DFT results

According to r²SCAN, Ca3Fe2Si3O12 (Ia-3d) has a mean atomic volume of 11 Å3/atom. In the lab, it shows a volume of 10.98 Å³/atom (350 K, diffraction).